Computed values

Compound & Space group & experiment & Method & Calculated largest spacing between adjacent energy levels near the Fermi level [eV] & Calculated HOMO-LUMO gap [eV] \\
\hline
LaF3 & P-3c1 & band gap = 9.7 eV & r2SCAN+rVV10 & 7.138 & 7.138 \\
YVO4 & C2/c & YVO4 (I41/amd): band gap = 3.78 eV (optical absorption) & B3PW91 & 4.603 & 4.603 \\